## L12 Au3Ag, Mg on the Ag site (Mg_Ag), 1 out of 8
r2SCAN meta-GGA results
lattice constant a: 4.118 Å
mean distance from the doped site to its 12 nearest neighbours: 2.891 Å
change in volume per atom: -0.135 %

## CaMg3F8 (Pm-3m)
PW91 results
formation energy: -3.55 eV per atom

## TaSiC2 (P63mc), Al substituting for Si, 1 in 8
DFT (PBE) results
substitution energy: -0.43 eV

## Sb2Se2Te (R-3m), two-dimensional structure, thickness of 3 layers
PBE+D3(BJ) results
ionization potential: 4.99 eV

## LaOF (F-43m)
DFT (PBE) results
volume: 16.0 Å³ per atom
lab value: LaOF (R-3m): volume = 15.96 Å³/atom (diffraction)

## HfZrN2 (P4/mmm)
DFT (PBEsol) results
elastic constant C13: 108.8 GPa
elastic constant C33: 619.5 GPa
elastic constant C44: 124.2 GPa
Poisson's ratio (Hill average): 0.253
longitudinal speed of sound in a polycrystal: 6.853 km/s
transverse speed of sound in a polycrystal: 3.940 km/s

## CoNiSi4 (P4/mmm)
DFT (PBE) results
remark: doubtful: it includes the strain energy of another functional's geometry
formation energy: -0.44 eV per atom

## GePb3C3Sn (P3m1), (11-20) surface, 9.9 Å film
PET-OMAD-S (machine-learned potential) results
surface energy: 0.87 J/m²

## TaSeS, two-dimensional structure
DFT (PBE) results
remark: doubtful
density of states within about 0.4 eV of the Fermi level: 0.623 states/eV per atom

## (010) orthorhombic WP2 surface, 5.6 Å slab
DFT (PBE) results
density of states within about 0.2 eV of the Fermi level: 0.755 states/eV per atom

## LaErO3 (P3m1)
DFT (PBE) results
formation energy: -3.32 eV per atom

## LaCuNCl (R3m)
DFT (PBE) results
computed smallest direct gap: 2.199 eV

## In3Al2BN6 (P31m)
TPSS results
mean electron effective mass: 0.12 electron masses

## fluorite CeO2, neutral O self-interstitial (O_i), 24-atom host supercell, Ce-rich regime
SevenNet-l3i5 (machine-learned potential) results
formation energy: 7.15 eV

## TaNbAsP (Cm)
r²SCANh results
computed band gap: 0.00 eV

## WMoS3Se (P3m1), neutral Se-on-Mo antisite, 24-atom cell, from the pure elements
PBE+D3(BJ) results
formation energy: 5.87 eV